Crystal & Symmetry & Functional & Result & lab value \\
\hline
K₂CdGeO₄ & I-4, tetragonal & r²SCAN & density 4.10 g/cm3; energy above the convex hull of competing phases 1 meV atom⁻¹; cohesive energy Ec 4.01 eV atom⁻¹ & - \\
RbXeF₃ & P6₃/mmc, hexagonal & r²SCAN & formation energy per atom -1.40 eV atom⁻¹ & - \\
TmCoIn₅ & P4/mmm, tetragonal & GGA-PBE & atomic volume 22.4 Å^3/atom & - \\
Ag₃IrO₄ & P-1, triclinic & r²SCAN & magnetic moment 0.00 μB/atom & - \\
manganese tellurite (MnTeO₃) & P6₃mc, hexagonal & r2SCAN+U & formation energy per atom -1.53 eV atom⁻¹ & - \\
Na₂(OH)I & P-1, triclinic & GGA-PBE & formation energy per atom -1.28 eV atom⁻¹ & - \\
mercuric bromide (HgBr₂) & Pbca, orthorhombic & r2SCAN+D4 & atomic volume 32.8 Å^3/atom & HgBr2 (Cmc21): volume = 32.73 Å³/atom (diffraction) \\
BaPtGe₂Sb & I4mm, tetragonal & r²SCAN & calculated bandgap 0.00 eV & - \\